First-principles data

We ran WC on Nb₂AlC MAX phase (space group P6₃/mmc) (at 6 GPa) and found that its computed band gap Eg is 0.00 eV. In the lab, Nb2AlC (MAX phase, P63/mmc) at ambient pressure shows a band gap of 0 eV (a metal, no gap). When 2H-silicon carbide (+3% biaxial strain in the (0001) plane) is calculated with DFT-PBEsol, the compression modulus is 178 GPa. Measurements on unstrained SiC (zinc blende (3C, beta), F-43m) find a bulk modulus of 225 GPa (quoted earlier experiment). When ZrHfNb₂N₄ (space group P6̄m2) is calculated with DFT-PBEsol, the intrinsic resistivity at 300 K is 26.5 μΩ cm. We ran MACE-MPA-0 (machine-learned potential) on ordered In₀.₅Al₀.₅P (space group P3m1) (+1.6% biaxial strain in the (0001) plane) and found that its volume is 24.1 Å3/atom. When cubic titanium carbide (-1.5% uniaxial strain along [111], other dimensions held) is calculated with DFT-PBEsol, the intrinsic resistivity at 300 K is 11.3 μΩ cm. Measurements on unstrained TiC (cubic, Fm-3m) find a resistivity of 52.5 μΩ cm. We ran DFT-r2SCAN on GaBNP (space group P3m1) (+1.5% biaxial strain in the (0001) plane) and found that its volume is 12.1 Å3/atom. We ran optB86b-vdW on rock-salt strontium sulfide (space group Fm3̄m) and found that its directional harmonic mean hole mass ⟨1/mh*⟩⁻¹ is 0.521 m_0. We ran WC on ordered AlAs₀.₂₅P₀.₇₅ (space group P4̄3m) and found that its electron effective mass is 0.29 m_0.